Simulation summary

We ran PET-OMat-S (machine-learned potential) on Rh3Cu6InSn2 (C2/m) (applied [010]–[100] shear of +1.5%) (remark: without LO-TO splitting) and found that its highest zone-center phonon is 231 cm-1.
We ran DFT (LDA) on GeS (germanium monosulfide) (Cmc21) and found that its theoretical band gap is 0.8 eV. In the lab, GeS (phase not stated) shows a band gap of 1.65 eV (direct).
When ZnSnF6 (zinc hexafluorostannate) (P312) is calculated with DFT (LDA) (remark: doubtful), the hole mass (harmonic mean over directions) is 2.284 m_e.
When Ti5Cu (Cmmm) is calculated with DFT-HSE06, the theoretical band gap is 0.0 eV.
When KLiBeTe2 (P3m1) is calculated with DFT-HSE06, the theoretical band gap is 2.4 eV.
When TaNiCu2 (P4mm) is calculated with DFT-HSE06 (remark: without LO-TO splitting), the highest zone-center phonon is 245 cm-1.
When Na4ZnAs2 (R-3m) (-0.8% biaxial strain parallel to (0001)) is calculated with DFT-PBEsol, the volume is 26 Å³/atom.
We ran DFT-HSE06 on TiGe (P-6m2) (at the lattice parameters of SnGe) and found that its density of states within about 0.2 eV of the Fermi level is 0.515 states/eV per atom, its spin polarisation near the Fermi level is 99.69 % and its largest spin moment on one atom is 0.728 μB.
We ran DFT-r2SCAN on HfTiZnGa (I-4m2) and found that its resistivity from phonons at 300 K (in the basal plane) is 26.37 μΩ cm, its resistivity from phonons at 300 K (along c) is 69.34 μΩ cm, its electron-phonon coupling constant λ is 0.392 and its electrons' mean free path at 300 K is 4.202 nm.
We ran vdW-DF-cx on VPt3 (Pm-3m) (+2% uniaxial strain along [111]) (remark: doubtful) and found that its magnetic moment is 0.3 μB/atom. As measured, unstrained VPt3 (Pm-3m) has a saturation moment per atom of 0.025 μB (4.2 K, high-field magnetization to 150 kOe).
We ran PET-OMAD-S (machine-learned potential) on BeCd3Te4 (I-42m) (remark: without LO-TO splitting) and found that its highest zone-center phonon is 424 cm-1.
We ran HSEsol on SiGe4C (P3m1) and found that its elastic constant C33 is 238.9 GPa, its elastic constant C44 is 61.79 GPa, its Poisson's ratio (Hill average) is 0.235, its Vickers hardness (empirical estimate) is 9.654 GPa, its longitudinal speed of sound in a polycrystal is 6.067 km/s and its transverse speed of sound in a polycrystal is 3.573 km/s.